Calculated properties

rev-vdW-DF2 run on trigonal CoCl₂ (space group P3̄m1, trigonal), atomically thin sheet, 2 ML finished: largest spin moment on one atom = 2.482 μB
DFT-PBE run on hexagonal CrMoN₂ (space group P6₃/mmc, hexagonal), (101̄0) face, 12.0 Å thick film (remark: doubtful) finished: density of states within about 0.2 eV of the Fermi level = 0.709 states/eV per atom
PBE+D3(BJ) run on MgAl2H8 (space group P-3m1), sheet, 1 layer finished: cleavage energy = 0.37 J/m2
DFT-PBE run on LaSn2Pb (space group P4/mmm) finished: bulk modulus = 52 GPa
DFT-PBEsol run on monoclinic Na₃LiAl₄O₈ (space group C2, monoclinic), neutral Al-site vacancy (site 1 of 3), simulation box of 32 atoms finished: net spin moment of the cell = 3 μB, largest spin moment on one atom = 0.498 μB
DFT (LDA) run on trigonal PdNi (space group P3̄m1, trigonal), (101̄0) face, 4.6 Å thick film (remark: doubtful: it includes the strain energy of another functional's geometry) finished: surface energy = 2.19 J/m2
DFT-PBE run on tetragonal CoAgAl₂ (space group P4/mmm, tetragonal) finished: density of states within about 0.2 eV of the Fermi level = 0.310 states/eV per atom, spin polarisation near the Fermi level = 11.99 %, largest spin moment on one atom = 0.570 μB
PET-MAD-S 1.6 (machine-learned potential) run on orthorhombic CsRbPt₃S₄ (space group Fmm2, orthorhombic), (110) face, 11.0 Å thick film finished: surface energy = 0.85 J/m2
DFT-PBEsol run on tetragonal Ba₄ScSbTa₂O₁₂ (space group P4/mmm, tetragonal) finished: volume = 14.3 Å³/atom
HSE06@PBE run on chalcopyrite MgSnAs2 (space group I-42d), (110) surface, 8.7 Å film finished: electron affinity = 4.09 eV
HSE06@PBE run on rhombohedral GaAlO₃ (space group R3c, rhombohedral), (112̄0) face, 4.9 Å thick film finished: calculated band gap = 3.52 eV; vs measured: GaAlO3 (alloy, R-3c): band gap 6.45 eV (film, XPS energy-loss onset)
DFT-PBE run on cubic AlSb, (110) face, 15.4 Å thick film finished: ionization energy = 4.81 eV; vs measured: ionisation energy 5.15 eV (single crystal, (110) face, photoelectric threshold)
DFT-PBE run on trigonal Ge₂SiC (space group P3m1, trigonal), (112̄0) face, 3.6 Å thick film finished: electron affinity = 4.38 eV
DFT-PBEsol run on tetragonal MnAu₄ (space group I4/m, tetragonal), (110) face, 9.1 Å thick film finished: density of states within about 0.2 eV of the Fermi level = 0.368 states/eV per atom, spin polarisation near the Fermi level = -24.12 %, largest spin moment on one atom = 3.988 μB
PET-OMat-S+D3(BJ) (machine-learned potential) run on monoclinic HfS₃ (space group P2₁/m, monoclinic), atomically thin sheet, 2 ML finished: cleavage energy = 0.39 J/m2
PET-OMAD-S (machine-learned potential) run on monoclinic Pd₂Pt₂GeSi₃ (space group Pm, monoclinic), neutral Si interstitial, 32-atom cell, chemical potentials of the pure elements finished: formation energy = 2.58 eV